Cs2SiSe4 (C2/m): theory against experiment

Volume. Calculations give 36.55 Å³/atom with r2SCAN, 34.9 Å³/atom with r2SCAN+rVV10, 34.69 Å³/atom with PBEsol, 35.21 Å³/atom with PBE+D3(BJ), 36.39 Å³/atom with PET-MAD-S 1.6 (machine-learned potential), 38.44 Å³/atom with PBE and 34.91 Å³/atom with HSEsol. In the lab it is 35.12 Å³/atom (298 K, diffraction).